Relaxed structures from a DFT study of Mn on Ti's site in TiO2 (P42/mnm)

They can include metastable forms and reference structures, such as a clean host or a free molecule. Learned potentials proposed many of the starting structures, and made any amorphous part.

A periodic cell (1 Mn, 52 O and 25 Ti atoms, charge +2, net moment 1 μB), relaxed in DD-RSH-CAM with forces of up to 0.11 eV/Å left:
78
Lattice="9.1927 0 -2.9531 0 4.5963 -8.8593 4.5963 9.1927 0" pbc="T T T"
O 8.306 5.494 -10.408
Ti 6.748 7.058 -10.335
O 10.103 8.289 -10.333
O 8.341 10.05 -10.331
Ti 11.502 11.514 -10.309
O 10.088 12.902 -10.34
Mn 0.007 4.6 -8.859
Ti 4.579 4.62 -8.872
O 1.352 5.941 -8.863
O 6.019 6.001 -8.875
O 10.582 5.986 -8.86
O 3.155 7.757 -8.868
O 7.8 7.769 -8.874
Ti 4.529 9.257 -8.853
O 6.002 10.595 -8.879
O 10.616 10.615 -8.862
O 7.794 12.364 -8.878
O 12.393 12.422 -8.873
Ti 9.243 9.148 -8.82
Ti 9.313 4.462 -8.749
O 0.874 3.725 -7.415
O 5.488 3.707 -7.381
O 3.711 5.475 -7.388
O 8.325 5.467 -7.383
Ti 2.323 6.862 -7.374
Ti 6.932 6.851 -7.394
Ti 11.48 6.884 -7.381
O 5.48 8.298 -7.408
O 10.097 8.298 -7.374
O 3.708 10.083 -7.386
O 8.317 10.073 -7.395
O 12.885 10.107 -7.419
Ti 6.888 11.5 -7.409
Ti 11.426 11.533 -7.357
Ti 4.656 9.136 -5.967
O 3.18 3.182 -5.911
O 7.788 3.191 -5.889
Ti 4.62 4.586 -5.905
O 6.007 6.002 -5.905
O 10.608 6.028 -5.898
O 3.186 7.76 -5.92
O 7.785 7.785 -5.906
Ti 9.17 9.196 -5.904
O 6.005 10.596 -5.922
O 10.612 10.603 -5.902
Ti 9.128 4.648 -5.844
Ti 2.352 2.243 -4.448
Ti 6.919 2.294 -4.396
O 0.907 3.678 -4.394
O 5.475 3.715 -4.417
O 10.085 3.707 -4.427
O 3.695 5.488 -4.437
O 8.313 5.491 -4.405
Ti 6.858 6.935 -4.42
Ti 11.489 6.939 -4.437
O 5.466 8.318 -4.43
O 10.083 8.311 -4.424
O 8.305 10.078 -4.429
O 12.92 10.065 -4.397
Ti 4.48 9.323 -3.065
Ti 4.55 4.64 -2.993
Ti 9.294 4.558 -2.958
O 12.439 7.846 -2.951
O 1.399 1.364 -2.943
O 6 1.421 -2.932
O 3.175 3.17 -2.949
O 7.785 3.192 -2.934
O 5.991 6.018 -2.937
O 10.634 6.026 -2.944
O 3.211 7.801 -2.947
O 7.773 7.784 -2.936
Ti 9.22 9.176 -2.94
O 3.707 0.884 -1.472
Ti 2.297 2.283 -1.497
O 5.451 3.738 -1.48
O 3.688 5.5 -1.479
Ti 7.052 6.737 -1.482
O 5.492 8.297 -1.405

A periodic cell (1 Mn, 52 O and 25 Ti atoms, net moment 3 μB), relaxed in DD-RSH-CAM with forces of up to 0.21 eV/Å left:
78
Lattice="9.1927 0 -2.9531 0 4.5963 -8.8593 4.5963 9.1927 0" pbc="T T T"
O 8.318 5.474 -10.368
Ti 6.912 6.882 -10.346
O 10.086 8.307 -10.339
O 8.312 10.09 -10.336
Ti 11.512 11.512 -10.331
O 10.087 12.902 -10.336
Mn 0.004 4.598 -8.859
Ti 4.598 4.596 -8.857
Ti 9.19 4.594 -8.872
O 1.373 5.967 -8.859
O 6.017 5.996 -8.864
O 10.598 6 -8.856
O 3.169 7.761 -8.861
O 7.792 7.778 -8.864
Ti 4.592 9.184 -8.86
Ti 9.194 9.205 -8.862
O 6.006 10.591 -8.859
O 10.61 10.608 -8.859
O 7.791 12.377 -8.859
O 12.392 12.385 -8.857
O 0.879 3.719 -7.415
O 5.489 3.703 -7.378
O 3.709 5.483 -7.383
O 8.307 5.485 -7.388
Ti 2.285 6.877 -7.38
Ti 6.896 6.899 -7.39
O 5.484 8.295 -7.383
O 10.087 8.306 -7.383
O 3.708 10.079 -7.38
O 8.309 10.084 -7.384
O 12.899 10.078 -7.376
Ti 6.877 11.498 -7.396
Ti 11.489 11.482 -7.372
O 3.179 3.189 -5.911
O 7.795 3.181 -5.9
Ti 4.605 4.601 -5.9
Ti 9.201 4.601 -5.91
O 6.007 6.003 -5.904
O 10.607 6.01 -5.903
O 3.186 7.778 -5.911
O 7.785 7.785 -5.907
Ti 4.588 9.189 -5.901
Ti 9.192 9.186 -5.91
O 5.998 10.608 -5.912
O 10.614 10.598 -5.901
Ti 2.304 2.303 -4.438
Ti 6.921 2.29 -4.415
O 0.894 3.71 -4.437
O 5.484 3.705 -4.428
O 10.085 3.71 -4.431
O 3.705 5.483 -4.429
O 8.308 5.494 -4.43
Ti 2.299 6.892 -4.427
Ti 6.898 6.89 -4.425
Ti 11.514 6.912 -4.428
O 5.485 8.303 -4.423
O 10.085 8.306 -4.429
O 8.303 10.085 -4.433
O 12.914 10.071 -4.397
O 1.401 1.402 -2.956
O 6.002 1.411 -2.952
O 3.183 3.18 -2.952
O 7.787 3.197 -2.953
Ti 9.209 4.606 -2.951
O 10.623 6.026 -2.951
O 3.195 7.787 -2.955
O 12.419 7.82 -2.953
Ti 9.195 9.193 -2.954
Ti 4.599 4.585 -2.948
O 6.001 6.01 -2.947
O 7.776 7.791 -2.948
Ti 4.609 9.192 -2.938
O 3.706 0.886 -1.476
Ti 2.283 2.278 -1.479
O 5.481 3.699 -1.475
O 3.707 5.482 -1.473
Ti 6.885 6.903 -1.467
O 5.475 8.316 -1.445

A periodic cell (1 Mn, 52 O and 25 Ti atoms, charge -1, net moment 4 μB), relaxed in DD-RSH-CAM with forces of up to 0.18 eV/Å left:
78
Lattice="9.1927 0 -2.9531 0 4.5963 -8.8593 4.5963 9.1927 0" pbc="T T T"
Ti 11.49 11.477 -10.361
O 8.3 5.488 -10.323
Ti 6.905 6.879 -10.342
O 10.08 8.305 -10.327
O 8.294 10.074 -10.333
O 10.074 12.891 -10.331
Mn 0.002 4.596 -8.859
Ti 4.603 4.594 -8.859
Ti 9.197 4.594 -8.91
O 6.007 6.002 -8.859
O 10.612 6.011 -8.866
O 1.498 6.09 -8.857
O 3.231 7.827 -8.858
O 7.784 7.776 -8.859
Ti 9.2 9.204 -8.865
O 6.006 10.618 -8.857
O 7.784 12.392 -8.857
O 12.373 12.373 -8.869
Ti 4.611 9.191 -8.84
O 10.585 10.585 -8.84
O 0.894 3.702 -7.369
O 5.489 3.707 -7.385
O 3.721 5.494 -7.379
O 8.297 5.483 -7.383
Ti 2.307 6.907 -7.399
Ti 6.909 6.893 -7.387
O 5.502 8.308 -7.38
O 10.079 8.297 -7.378
O 3.71 10.083 -7.375
O 8.297 10.079 -7.377
O 12.905 10.089 -7.383
Ti 6.891 11.498 -7.371
Ti 11.5 11.48 -7.395
O 3.193 3.194 -5.904
O 7.782 3.18 -5.91
Ti 4.605 4.599 -5.903
Ti 9.199 4.604 -5.931
O 6.005 6.006 -5.903
O 10.588 5.989 -5.927
O 3.204 7.799 -5.884
O 7.788 7.783 -5.908
Ti 4.592 9.185 -5.881
Ti 9.191 9.189 -5.907
O 6.011 10.608 -5.901
O 10.601 10.595 -5.908
Ti 2.295 2.308 -4.419
Ti 6.904 2.289 -4.44
O 0.889 3.7 -4.429
O 5.496 3.71 -4.434
O 10.083 3.706 -4.437
O 3.715 5.492 -4.433
O 8.292 5.48 -4.432
Ti 2.302 6.893 -4.428
Ti 6.885 6.896 -4.426
Ti 11.486 6.88 -4.415
O 5.496 8.305 -4.429
O 10.073 8.294 -4.433
O 8.304 10.083 -4.426
O 12.899 10.086 -4.442
O 6.01 1.396 -2.954
O 3.208 3.203 -2.971
O 7.788 3.171 -2.955
Ti 9.183 4.596 -2.971
O 6.01 6.012 -2.952
O 10.563 5.962 -2.954
O 12.295 7.698 -2.955
O 7.787 7.786 -2.953
Ti 9.189 9.193 -2.953
O 1.42 1.417 -2.943
Ti 4.594 4.583 -2.945
O 3.182 7.778 -2.946
Ti 4.599 9.193 -2.901
O 3.719 0.898 -1.481
Ti 2.303 2.312 -1.451
O 5.499 3.715 -1.479
O 3.713 5.484 -1.484
Ti 6.889 6.906 -1.47
O 5.493 8.301 -1.488

A periodic cell (1 Mn, 52 O and 25 Ti atoms, charge -2, net moment 5 μB), relaxed in DD-RSH-CAM with forces of up to 0.19 eV/Å left:
78
Lattice="9.1927 0 -2.9531 0 4.5963 -8.8593 4.5963 9.1927 0" pbc="T T T"
Ti 11.499 11.482 -10.358
Ti 6.945 6.838 -10.336
O 10.084 8.293 -10.323
O 8.304 10.061 -10.337
O 10.077 12.894 -10.322
O 8.247 5.54 -10.17
Mn 0.002 4.596 -8.859
Ti 4.599 4.622 -8.854
Ti 9.2 4.589 -8.87
O 10.612 6.012 -8.852
O 1.492 6.077 -8.858
O 3.225 7.825 -8.857
Ti 4.614 9.185 -8.865
Ti 9.177 9.211 -8.862
O 5.996 10.63 -8.856
O 10.579 10.591 -8.85
O 7.768 12.401 -8.859
O 12.364 12.375 -8.86
O 5.968 6.026 -8.836
O 7.764 7.808 -8.837
O 5.479 3.712 -7.396
O 3.706 5.489 -7.373
O 8.3 5.493 -7.354
Ti 2.292 6.901 -7.392
Ti 6.916 6.897 -7.379
O 5.494 8.317 -7.388
O 10.085 8.295 -7.376
O 3.709 10.091 -7.379
O 8.305 10.071 -7.377
O 12.901 10.092 -7.413
Ti 6.858 11.534 -7.37
Ti 11.485 11.496 -7.396
O 0.948 3.649 -7.215
O 3.227 3.172 -5.883
O 7.756 3.213 -5.932
Ti 4.595 4.586 -5.888
Ti 9.198 4.593 -5.91
O 6.006 6.005 -5.907
O 10.591 5.992 -5.918
O 3.203 7.797 -5.894
O 7.787 7.784 -5.905
Ti 4.596 9.195 -5.901
Ti 9.199 9.203 -5.924
O 6.037 10.575 -5.88
O 10.566 10.617 -5.929
O 12.846 10.139 -4.596
O 5.494 8.295 -4.457
Ti 2.308 2.292 -4.416
Ti 6.935 2.255 -4.442
O 0.892 3.697 -4.398
O 5.488 3.718 -4.435
O 10.085 3.697 -4.433
O 3.709 5.493 -4.435
O 8.3 5.471 -4.423
Ti 2.301 6.894 -4.43
Ti 6.878 6.891 -4.432
Ti 11.502 6.887 -4.419
O 10.088 8.299 -4.439
O 8.315 10.077 -4.416
O 1.429 1.413 -2.951
O 6.026 1.387 -2.953
O 3.214 3.198 -2.961
O 7.797 3.158 -2.955
O 6.03 5.981 -2.974
O 10.568 5.963 -2.955
O 12.301 7.712 -2.954
O 3.181 7.776 -2.959
O 7.826 7.762 -2.975
Ti 9.195 9.166 -2.958
Ti 4.616 4.577 -2.949
Ti 9.179 4.603 -2.947
Ti 4.594 9.199 -2.942
O 5.547 8.248 -1.641
O 3.717 0.894 -1.49
Ti 2.295 2.306 -1.454
O 5.49 3.727 -1.475
O 3.709 5.495 -1.489
Ti 6.849 6.95 -1.475

A periodic cell (1 Mn, 52 O and 25 Ti atoms, charge -3), relaxed in DD-RSH-CAM:
78
Lattice="9.1927 0 -2.9531 0 4.5963 -8.8593 4.5963 9.1927 0" pbc="T T T"
Mn 9.198 4.603 -11.8
O 8.255 5.496 -10.281
Ti 6.935 6.875 -10.335
O 10.086 8.297 -10.323
O 8.318 10.087 -10.332
Ti 11.511 11.491 -10.345
O 10.089 12.912 -10.324
Ti 9.191 4.587 -8.949
O 1.425 6.014 -8.866
O 10.611 5.998 -8.851
Ti 9.199 9.213 -8.877
O 6.014 10.601 -8.855
O 10.597 10.605 -8.851
O 12.379 12.387 -8.86
Ti 4.611 4.594 -8.842
O 5.998 6.015 -8.835
O 3.192 7.797 -8.846
O 7.778 7.804 -8.848
Ti 4.616 9.184 -8.823
O 7.791 12.387 -8.85
O 5.484 3.716 -7.376
O 3.708 5.49 -7.373
O 8.308 5.51 -7.371
Ti 2.256 6.857 -7.374
Ti 6.923 6.878 -7.381
Ti 11.496 6.908 -7.355
O 5.49 8.316 -7.375
O 10.095 8.304 -7.376
O 3.706 10.09 -7.373
O 8.311 10.078 -7.372
O 12.887 10.093 -7.393
Ti 6.867 11.508 -7.351
Ti 11.526 11.476 -7.374
O 0.9 3.668 -7.348
O 3.199 3.193 -5.897
O 7.786 3.201 -5.916
Ti 4.599 4.588 -5.882
Ti 9.215 4.618 -5.949
O 6.008 6.011 -5.902
O 10.599 6.004 -5.909
O 3.196 7.79 -5.898
O 7.791 7.792 -5.891
Ti 4.583 9.163 -5.855
Ti 9.187 9.201 -5.913
O 6.02 10.595 -5.888
O 10.602 10.607 -5.909
O 8.301 0.935 -4.452
Ti 2.278 2.313 -4.396
Ti 6.922 2.285 -4.427
O 0.904 3.703 -4.417
O 5.492 3.721 -4.425
O 10.093 3.714 -4.428
O 3.707 5.494 -4.426
O 8.303 5.485 -4.425
Ti 6.875 6.907 -4.419
Ti 11.522 6.933 -4.394
O 5.49 8.293 -4.431
O 10.095 8.313 -4.425
O 8.316 10.083 -4.423
O 6.011 1.413 -2.952
O 3.199 3.198 -2.956
Ti 9.185 4.615 -2.982
O 10.603 6.004 -2.954
O 3.191 7.792 -2.954
O 7.798 7.788 -2.959
Ti 9.191 9.209 -2.95
O 1.42 1.412 -2.947
O 7.79 3.199 -2.949
Ti 4.598 4.596 -2.921
O 6.017 6.003 -2.946
O 12.381 7.781 -2.942
Ti 4.612 9.211 -2.841
O 3.719 0.894 -1.475
O 5.476 3.714 -1.468
O 3.715 5.497 -1.474
Ti 6.879 6.934 -1.453
O 5.533 8.297 -1.51
Ti 2.3 2.317 -1.426

A periodic cell (1 Mn, 52 O and 25 Ti atoms, charge +3, net moment 2 μB), relaxed in DD-RSH-CAM with forces of up to 0.11 eV/Å left:
78
Lattice="9.1927 0 -2.9531 0 4.5963 -8.8593 4.5963 9.1927 0" pbc="T T T"
O 8.294 5.501 -10.429
Ti 6.751 7.052 -10.337
O 10.099 8.285 -10.338
O 8.34 10.054 -10.325
Ti 11.494 11.525 -10.303
O 10.087 12.905 -10.343
Ti 4.599 4.608 -8.87
O 1.34 5.91 -8.854
O 6.018 6.001 -8.868
O 10.569 5.955 -8.887
O 3.152 7.748 -8.868
O 7.804 7.763 -8.868
Ti 4.531 9.266 -8.863
O 6.004 10.592 -8.867
O 10.623 10.617 -8.865
O 7.795 12.357 -8.864
O 12.42 12.439 -8.91
Ti 9.286 9.097 -8.843
Ti 9.215 4.568 -8.646
O 5.476 12.907 -7.458
O 5.497 3.707 -7.383
O 3.71 5.467 -7.391
Ti 2.345 6.849 -7.379
Ti 6.882 6.903 -7.391
O 5.482 8.296 -7.401
O 10.104 8.278 -7.38
O 8.338 10.049 -7.393
O 3.707 10.082 -7.391
O 12.885 10.112 -7.429
Ti 7.038 11.35 -7.398
O 8.305 5.485 -7.348
Ti 11.421 11.507 -7.341
Ti 4.635 9.152 -5.969
O 3.176 3.174 -5.924
O 7.783 3.191 -5.888
Ti 4.63 4.603 -5.913
O 5.998 6.007 -5.901
O 10.614 6.024 -5.891
O 3.18 7.75 -5.927
O 7.78 7.787 -5.898
Ti 9.204 9.149 -5.857
O 6.005 10.596 -5.931
O 10.613 10.599 -5.914
Ti 9.144 4.616 -5.794
Ti 2.332 2.271 -4.459
Ti 6.895 2.335 -4.386
O 0.89 3.693 -4.393
O 5.474 3.712 -4.421
O 10.079 3.703 -4.414
O 3.695 5.477 -4.439
O 8.31 5.496 -4.398
Ti 2.305 6.868 -4.417
Ti 6.857 6.947 -4.414
Ti 11.503 6.929 -4.441
O 5.463 8.319 -4.437
O 10.089 8.311 -4.418
O 8.307 10.076 -4.438
O 12.902 10.078 -4.414
Ti 4.501 9.32 -3.086
Mn 9.15 0.056 -3.027
Ti 4.576 4.651 -2.989
O 3.212 7.794 -2.958
O 12.463 7.854 -2.955
O 1.394 1.367 -2.945
O 5.991 1.425 -2.935
O 3.169 3.164 -2.947
O 7.777 3.197 -2.936
Ti 9.283 4.597 -2.945
O 5.984 6.017 -2.936
O 10.637 6.031 -2.948
O 7.763 7.788 -2.933
Ti 9.199 9.206 -2.928
O 3.701 0.879 -1.467
Ti 2.315 2.293 -1.507
O 5.449 3.734 -1.479
O 3.693 5.501 -1.475
Ti 7.048 6.747 -1.47
O 5.471 8.317 -1.428

A periodic cell (1 Mn, 52 O and 25 Ti atoms, charge -3, net moment 6 μB), relaxed in DD-RSH-CAM with forces of up to 0.15 eV/Å left:
78
Lattice="9.1927 0 -2.9531 0 4.5963 -8.8593 4.5963 9.1927 0" pbc="T T T"
Ti 11.495 11.474 -10.372
Ti 6.93 6.844 -10.342
O 10.071 8.292 -10.318
O 8.294 10.066 -10.332
O 10.073 12.897 -10.322
O 8.214 5.526 -10.172
O 10.578 5.975 -8.954
Mn 0.002 4.596 -8.859
Ti 9.215 4.611 -8.888
O 1.504 6.08 -8.875
O 3.235 7.835 -8.88
Ti 4.611 9.182 -8.865
Ti 9.183 9.214 -8.863
O 6.001 10.636 -8.863
O 7.773 12.405 -8.857
O 12.357 12.363 -8.855
Ti 4.599 4.607 -8.849
O 5.967 6.026 -8.831
O 7.767 7.8 -8.841
O 10.57 10.576 -8.847
O 5.482 3.705 -7.398
O 3.712 5.483 -7.375
O 8.307 5.503 -7.35
Ti 2.289 6.891 -7.363
Ti 6.915 6.9 -7.386
O 5.515 8.33 -7.401
O 10.063 8.311 -7.373
O 3.726 10.102 -7.395
O 8.293 10.077 -7.373
O 12.893 10.079 -7.416
Ti 6.857 11.519 -7.352
Ti 11.501 11.497 -7.41
O 0.934 3.621 -7.217
O 3.24 7.83 -5.997
O 3.229 3.181 -5.89
O 7.747 3.202 -5.938
Ti 4.596 4.579 -5.887
Ti 9.221 4.621 -5.914
O 6.007 6.005 -5.912
O 7.787 7.783 -5.9
Ti 4.572 9.167 -5.898
Ti 9.198 9.209 -5.926
O 6.047 10.587 -5.873
O 10.565 10.607 -5.921
O 10.554 5.958 -5.814
O 12.859 10.168 -4.594
Ti 6.937 2.269 -4.46
O 5.486 8.286 -4.461
Ti 2.293 2.291 -4.401
O 0.9 3.709 -4.395
O 5.501 3.711 -4.438
O 10.068 3.686 -4.416
O 3.731 5.477 -4.438
O 8.278 5.458 -4.411
Ti 2.301 6.894 -4.429
Ti 6.879 6.888 -4.426
Ti 11.505 6.897 -4.449
O 10.081 8.305 -4.437
O 8.312 10.084 -4.413
O 1.437 1.425 -2.957
O 6.021 1.383 -2.954
O 3.224 3.212 -2.965
O 6.027 5.988 -2.97
O 7.827 7.762 -2.98
Ti 9.194 9.181 -2.962
O 7.792 3.152 -2.948
Ti 4.61 4.573 -2.949
Ti 9.183 4.606 -2.947
O 10.559 5.954 -2.932
O 12.29 7.708 -2.936
O 3.216 7.813 -2.857
Ti 4.578 9.177 -2.924
O 5.58 8.262 -1.639
O 3.721 0.891 -1.49
O 5.5 3.722 -1.48
O 3.723 5.497 -1.493
Ti 6.863 6.943 -1.47
Ti 2.299 2.314 -1.439

A periodic cell (52 O and 26 Ti atoms), relaxed in DD-RSH-CAM with forces of up to 0.14 eV/Å left:
78
Lattice="9.1927 0 -2.9531 0 4.5963 -8.8593 4.5963 9.1927 0" pbc="T T T"
O 8.309 5.475 -10.33
Ti 6.867 6.932 -10.335
O 10.079 8.298 -10.328
O 8.298 10.08 -10.333
Ti 11.495 11.515 -10.312
O 10.082 12.893 -10.333
Ti 4.599 4.587 -8.852
Ti 9.194 4.609 -8.884
O 1.413 5.997 -8.852
O 6.003 5.998 -8.851
O 10.601 5.997 -8.854
O 3.19 7.78 -8.853
O 7.785 7.777 -8.853
Ti 9.223 9.145 -8.853
O 6.004 10.594 -8.854
O 10.602 10.591 -8.855
O 7.786 12.372 -8.856
O 12.376 12.372 -8.862
Ti 4.588 9.213 -8.843
Ti 4.621 13.77 -8.838
O 0.883 3.705 -7.378
O 5.482 3.701 -7.376
O 3.705 5.479 -7.38
O 8.296 5.484 -7.375
Ti 2.331 6.869 -7.38
Ti 6.887 6.882 -7.382
O 5.484 8.3 -7.375
O 10.081 8.295 -7.386
O 3.709 10.078 -7.382
O 8.299 10.08 -7.377
O 12.899 10.076 -7.378
Ti 6.94 11.442 -7.37
Ti 11.497 11.436 -7.368
O 3.187 3.179 -5.901
O 7.783 3.182 -5.903
Ti 4.633 4.576 -5.902
Ti 9.161 4.601 -5.91
O 6.003 5.995 -5.902
O 10.599 6 -5.904
O 3.192 7.777 -5.9
O 7.783 7.779 -5.901
Ti 4.599 9.178 -5.899
Ti 9.18 9.185 -5.873
O 6.005 10.595 -5.899
O 10.6 10.592 -5.906
Ti 2.264 2.337 -4.429
Ti 6.929 2.283 -4.412
O 0.889 3.696 -4.425
O 5.482 3.703 -4.425
O 10.081 3.701 -4.422
O 3.708 5.478 -4.42
O 8.305 5.476 -4.429
Ti 2.303 6.878 -4.416
Ti 6.887 6.912 -4.415
Ti 11.494 6.896 -4.428
O 5.49 8.295 -4.426
O 10.082 8.299 -4.428
O 8.307 10.072 -4.427
O 12.896 10.083 -4.43
O 7.779 3.175 -2.952
Ti 4.598 4.606 -2.96
Ti 9.234 4.616 -2.959
O 10.594 5.994 -2.954
O 7.782 7.776 -2.951
O 1.407 1.403 -2.945
O 6.002 1.401 -2.947
O 3.186 3.183 -2.947
O 6.003 5.997 -2.95
O 3.187 7.775 -2.949
O 12.378 7.777 -2.95
Ti 4.619 9.188 -2.915
Ti 9.191 9.213 -2.944
O 3.709 0.883 -1.471
Ti 2.298 2.309 -1.472
O 5.493 3.696 -1.473
O 3.708 5.481 -1.469
Ti 6.939 6.849 -1.466
O 5.482 8.303 -1.473

A periodic cell (1 Mn, 52 O and 25 Ti atoms, charge +3), relaxed in HSE06 with forces of up to 0.22 eV/Å left:
78
Lattice="9.1927 0 -2.9531 0 4.5963 -8.8593 4.5963 9.1927 0" pbc="T T T"
O 8.306 5.492 -10.435
Ti 6.764 7.043 -10.336
O 10.106 8.289 -10.341
O 8.333 10.06 -10.322
Ti 11.494 11.526 -10.302
O 10.083 12.899 -10.347
Ti 4.595 4.603 -8.871
O 1.347 5.925 -8.86
O 6.027 5.99 -8.869
O 10.57 5.953 -8.899
O 3.16 7.754 -8.87
O 7.815 7.761 -8.868
Ti 4.523 9.267 -8.87
O 5.989 10.598 -8.867
O 10.622 10.613 -8.865
O 7.789 12.371 -8.864
O 12.424 12.441 -8.922
Ti 9.287 9.086 -8.843
Ti 9.213 4.574 -8.654
O 5.47 12.916 -7.478
O 5.5 3.702 -7.385
O 3.715 5.474 -7.392
O 8.303 5.49 -7.35
Ti 2.345 6.845 -7.386
Ti 6.876 6.899 -7.387
O 5.484 8.295 -7.404
O 10.108 8.276 -7.377
O 3.699 10.076 -7.389
O 8.332 10.055 -7.395
O 12.885 10.115 -7.427
Ti 7.031 11.351 -7.395
Ti 11.415 11.494 -7.337
Ti 4.633 9.148 -5.968
O 3.17 3.186 -5.927
O 7.791 3.187 -5.89
Ti 4.639 4.599 -5.913
O 5.995 6.004 -5.901
O 10.609 6.02 -5.895
O 3.184 7.756 -5.921
O 7.783 7.791 -5.9
Ti 9.195 9.145 -5.853
O 5.991 10.604 -5.934
O 10.616 10.591 -5.912
Ti 9.138 4.62 -5.79
Ti 2.328 2.282 -4.46
Ti 6.914 2.327 -4.381
O 0.892 3.692 -4.394
O 5.479 3.705 -4.421
O 10.085 3.704 -4.416
O 3.693 5.476 -4.442
O 8.301 5.499 -4.395
Ti 2.312 6.872 -4.419
Ti 11.496 6.924 -4.446
Ti 6.848 6.957 -4.405
O 5.467 8.317 -4.431
O 10.086 8.306 -4.417
O 8.304 10.084 -4.441
O 12.911 10.068 -4.393
Ti 4.5 9.326 -3.073
Mn 9.168 0.034 -3.001
O 3.172 3.172 -2.952
Ti 4.574 4.641 -2.993
O 10.629 6.027 -2.95
O 3.215 7.793 -2.957
O 12.455 7.849 -2.957
O 1.394 1.364 -2.942
O 5.997 1.416 -2.937
O 7.791 3.193 -2.936
Ti 9.286 4.61 -2.947
O 5.975 6.021 -2.935
O 7.757 7.801 -2.932
Ti 9.199 9.213 -2.927
O 3.704 0.888 -1.467
Ti 2.31 2.295 -1.505
O 5.457 3.726 -1.478
O 3.685 5.498 -1.481
Ti 7.037 6.758 -1.469
O 5.472 8.315 -1.409

A periodic cell (1 Mn, 52 O and 25 Ti atoms, charge +3), relaxed in DD-RSH-CAM with forces of up to 0.32 eV/Å left:
78
Lattice="9.1927 0 -2.9531 0 4.5963 -8.8593 4.5963 9.1927 0" pbc="T T T"
O 8.323 5.476 -10.389
Ti 6.765 7.057 -10.356
O 10.1 8.286 -10.333
O 8.341 10.053 -10.332
Ti 11.514 11.512 -10.291
O 10.093 12.899 -10.344
Ti 4.62 4.595 -8.887
O 1.339 5.934 -8.86
O 6.028 5.991 -8.877
O 10.58 5.991 -8.85
O 3.158 7.758 -8.864
O 7.805 7.765 -8.876
Ti 4.534 9.21 -8.881
O 6.005 10.592 -8.878
O 10.621 10.615 -8.86
O 7.797 12.357 -8.876
O 12.397 12.418 -8.87
Mn 0.047 4.567 -8.805
Ti 9.235 9.152 -8.812
Ti 9.296 4.469 -8.726
O 0.887 3.718 -7.406
O 5.486 3.707 -7.371
O 3.706 5.474 -7.397
O 8.325 5.463 -7.379
Ti 6.947 6.832 -7.417
Ti 2.33 6.892 -7.369
Ti 11.448 6.881 -7.388
O 5.477 8.3 -7.417
O 10.097 8.308 -7.372
O 3.713 10.083 -7.398
O 8.317 10.071 -7.391
O 12.894 10.095 -7.414
Ti 6.886 11.475 -7.43
Ti 11.446 11.489 -7.338
Ti 4.589 4.635 -5.962
Ti 4.654 9.169 -6.013
O 3.176 3.188 -5.898
O 7.789 3.185 -5.875
O 6.011 5.997 -5.909
O 10.614 6.039 -5.895
O 3.18 7.765 -5.93
O 7.791 7.775 -5.909
Ti 9.149 9.191 -5.9
O 6.005 10.595 -5.925
O 10.615 10.607 -5.886
Ti 9.14 4.607 -5.83
Ti 2.369 2.281 -4.47
O 5.486 8.294 -4.464
Ti 6.752 2.449 -4.39
O 0.903 3.67 -4.383
O 5.448 3.74 -4.416
O 10.084 3.708 -4.422
O 3.685 5.511 -4.437
O 8.312 5.488 -4.409
Ti 6.914 6.876 -4.441
Ti 11.468 6.972 -4.436
O 10.079 8.315 -4.418
O 8.295 10.073 -4.427
O 8.324 0.872 -4.344
Ti 4.583 9.212 -3.172
O 3.163 3.163 -2.951
Ti 4.517 4.718 -2.969
O 12.445 7.859 -2.95
O 1.367 1.343 -2.896
O 5.994 1.427 -2.945
O 7.774 3.194 -2.944
Ti 9.328 4.582 -2.936
O 5.98 6.021 -2.941
O 10.633 6.027 -2.939
O 3.223 7.834 -2.907
O 7.773 7.783 -2.94
Ti 9.196 9.175 -2.935
O 3.708 0.878 -1.465
Ti 2.308 2.263 -1.509
O 5.451 3.735 -1.491
O 3.683 5.503 -1.474
Ti 7.051 6.749 -1.48
O 5.495 8.292 -1.39

A periodic cell (1 Mn, 52 O and 25 Ti atoms, charge +2, atomic moments summing to 1.2 μB), relaxed in r2SCAN:
78
Lattice="9.1927 0 -2.9531 0 4.5963 -8.8593 4.5963 9.1927 0" pbc="T T T"
O 8.335 5.468 -10.437
Ti 6.863 6.946 -10.343
O 10.102 8.299 -10.34
O 8.3 10.096 -10.333
Ti 11.515 11.513 -10.327
O 10.09 12.883 -10.341
Mn 0.007 4.599 -8.86
Ti 4.586 4.605 -8.867
O 1.362 5.951 -8.859
O 6.024 5.973 -8.873
O 10.573 5.992 -8.864
O 3.179 7.774 -8.863
O 7.818 7.777 -8.871
Ti 4.565 9.199 -8.859
O 5.99 10.578 -8.861
O 10.605 10.596 -8.862
O 7.794 12.389 -8.861
O 12.397 12.41 -8.864
Ti 9.236 4.541 -8.84
Ti 9.219 9.185 -8.846
O 5.498 3.69 -7.376
O 3.705 5.498 -7.387
O 8.301 5.494 -7.396
Ti 2.298 6.87 -7.385
Ti 6.912 6.87 -7.389
Ti 11.486 6.887 -7.382
O 5.495 8.277 -7.384
O 10.103 8.294 -7.377
O 3.696 10.086 -7.381
O 8.295 10.093 -7.389
O 12.887 10.095 -7.376
Ti 6.883 11.494 -7.394
Ti 11.467 11.491 -7.367
O 5.483 12.899 -7.436
O 3.187 3.204 -5.916
O 7.809 3.196 -5.901
Ti 4.619 4.588 -5.903
Ti 9.173 4.624 -5.884
O 5.998 5.99 -5.905
O 10.597 6.003 -5.901
O 3.195 7.784 -5.911
O 7.794 7.796 -5.907
Ti 4.615 9.161 -5.927
Ti 9.173 9.196 -5.908
O 5.983 10.592 -5.911
O 10.606 10.583 -5.896
O 8.314 0.89 -4.377
Ti 2.316 2.289 -4.441
Ti 6.919 2.298 -4.413
O 0.906 3.692 -4.435
O 5.498 3.694 -4.423
O 10.096 3.702 -4.431
O 3.689 5.493 -4.436
O 8.297 5.509 -4.428
Ti 6.878 6.916 -4.421
Ti 11.505 6.926 -4.428
O 5.492 8.293 -4.416
O 10.088 8.29 -4.425
O 8.295 10.097 -4.435
O 6 1.398 -2.95
O 3.188 3.192 -2.951
O 7.802 3.21 -2.95
Ti 4.573 4.6 -2.967
Ti 9.242 4.603 -2.952
O 12.432 7.837 -2.953
Ti 4.557 9.243 -2.972
O 1.396 1.378 -2.949
O 5.976 6.01 -2.94
O 10.614 6.014 -2.95
O 3.219 7.796 -2.948
O 7.769 7.814 -2.939
Ti 9.21 9.187 -2.945
O 3.704 0.905 -1.47
Ti 2.282 2.281 -1.481
O 5.492 3.693 -1.479
O 3.691 5.488 -1.472
Ti 6.932 6.847 -1.47
O 5.459 8.321 -1.376
